Computed values

CsErZnSe3 (Cmcm) by DFT-r2SCAN -> V/N 30.0 Å^3/atom [expt.: volume 29.45 Å³/atom (153 K, diffraction)]
tetragonal RhBe8Sn3Si4As16 (I-4) by r2SCANh -> magnetization M 0.03 Bohr magnetons per atom